Computed values

Q: What does HSE06 give for BaNa₂Y (space group #123) (remark: doubtful: it relaxed to a cell whose proportions differ from the given one's by over 8%; without LO-TO splitting)?
A: The highest-frequency Γ mode without LO–TO splitting is 150 cm^-1.

Task: estimate the PET-OMat-S (machine-learned potential) result for KAgC₂ (space group #123) (-2.25% equibiaxial strain in (110), other strain components zero) (remark: without LO-TO splitting).
Answer: highest-frequency Γ mode without LO–TO splitting 2029 cm^-1
Measurements on unstrained KAgC2 (P4/mmm) find a highest zone-centre phonon of 1963 cm⁻¹ (Raman).